- NbVO4 [I41md], -1.5% uniaxial strain along [001]: PET-OMat-S (machine-learned potential) volume 11.6 A^3/atom
- Mg2Hg2Se3Te [Pm], on the lattice of Cd2Hg2Se3Te: PBE calculated band gap 0.33 eV
- Fe5ZnO8 [F-43m]: rSCAN (remark: doubtful: it includes the strain energy of another functional's geometry) formation energy from the elements -1.62 eV atom⁻¹
- Ba2SrTi3O9 [Cmmm, #65]: SevenNet-l3i5 (machine-learned potential) formation energy from the elements -3.10 eV atom⁻¹
- zinc-blende ZnSe [F-43m], +1% biaxial strain in the (001) plane: PBEsol (remark: doubtful) static relative permittivity 10.4 [lab value: unstrained ZnSe (cubic, F-43m): static permittivity 9.1 (300 K)]
- KTaO3 [Pm-3m]: PBEsol density 7.022 g/cm3, mean nearest-neighbor separation 2.159 Å, a-axis lattice constant 3.987 Å, ⟨d⟩ from the K site to its 6 NNs 2.819 Å [lab value: density 7.012 g/cm³ (cubic perovskite), a = 3.989 Å (cubic perovskite)]
- CaHfPd4P4 [C2/m, #12], +2% [010] uniaxial strain, lateral dimensions fixed: PBE density of electronic states g(E) within roughly 0.2 eV on either side of the Fermi level 0.321 states/eV per atom, elastic strain energy 4.244 meV atom⁻¹, uniaxial normal stress (compression negative) 3.997 GPa
- AlB3Sb4 [P-43m, #215], +4.5% [001]/[110] shear strain: r2SCAN elastic strain energy 9.293 meV atom⁻¹, stress in shear 3.178 GPa
- ordered Mo0.5W0.5S2 [P-6m2, #187], +0.8% (0001) biaxial strain: rev-vdW-DF2 (remark: doubtful) electron effective mass m* 0.69 m₀
- ordered Sr0.5Ca0.5ZrO3 [P4/mmm, #123]: HSE06@PBE calculated band gap 5.22 eV
- ScPb2TaO6 [Pmm2, #25]: LAK (remark: doubtful) hole effective mass m_h* harmonically averaged over directions 0.582 m₀
- MnPdPtNi [Pmmm]: LDA magnetization M 1.11 μ_B/atom
- GeSe (germanium selenide), free-standing 2D crystal: HSE06 calculated band gap 1.26 eV
- RuPtGeSi [P21, #4], +3% (010) biaxial strain: PBE elastic strain energy 16.30 meV atom⁻¹, ⟨σ_∥⟩ (tension positive) 5.662 GPa
- CuP2 (copper diphosphide) [P21/c, #14], uniaxial strain ε = +0.8% along [010]: PBEsol volume 15.6 A^3/atom [lab value: unstrained CuP2 (P21/c): volume 16.14 Å³/atom (diffraction)]
- BiSbS3 [C2, #5]: LDA (remark: doubtful: it relaxed to a cell whose proportions differ from the given one's by over 8%) volume 23.4 A^3/atom
- HfSi2N4 [Cc, #9]: r2SCAN calculated E_g (direct) 2.455 eV
- ordered SnGe0.5Si1.5N4 [Pm, #6]: PET-OMat-S (machine-learned potential) K_0 135 GPa
- Li4PdCdGa2 [R3m]: PBE density 5.141 g/cm3, mean nearest-neighbor separation 2.632 Å, a-axis lattice constant 4.431 Å, cell length c 22.00 Å, ⟨d⟩ from the Ga site to its 14 NNs 2.909 Å
- Mn2Ga4O9 [Pbam, #55]: PBE+U magnetization M 0.53 μ_B/atom
- CdIn2Se4 (cadmium indium selenide) [Aem2, #39]: PET-MAD-S 1.6 (machine-learned potential) volume 29.3 A^3/atom
- InTlAlAs3 [Cm, #8]: r2SCAN formation energy from the elements -0.31 eV atom⁻¹
- α-tantalum hemicarbide [P-3m1, #164], +1% (0001) biaxial strain: PBEsol volume 13.8 A^3/atom [lab value: unstrained Ta2C (P-3m1): volume 13.77 Å³/atom (293 K, diffraction)]
- Cd3Zn5S8 [P3m1], +3% uniaxial strain along [1-100], other dimensions held: PBEsol+D3 calculated E_g (direct) 1.089 eV